{"compound": "sodium fluoride", "space_group": "P6₃/mmc, #194", "method": "HSE06", "atomic volume [Å^3/atom]": 13, "lab value": "NaF (Fm-3m): volume 12.49 Å³/atom (341 K, diffraction)"}
{"compound": "calcium metatantalate", "space_group": "Pmc2₁, #26", "method": "PBE", "atomic volume [Å^3/atom]": 13, "lab value": "CaTa2O6 (Pnma): volume 12.41 Å³/atom (diffraction)"}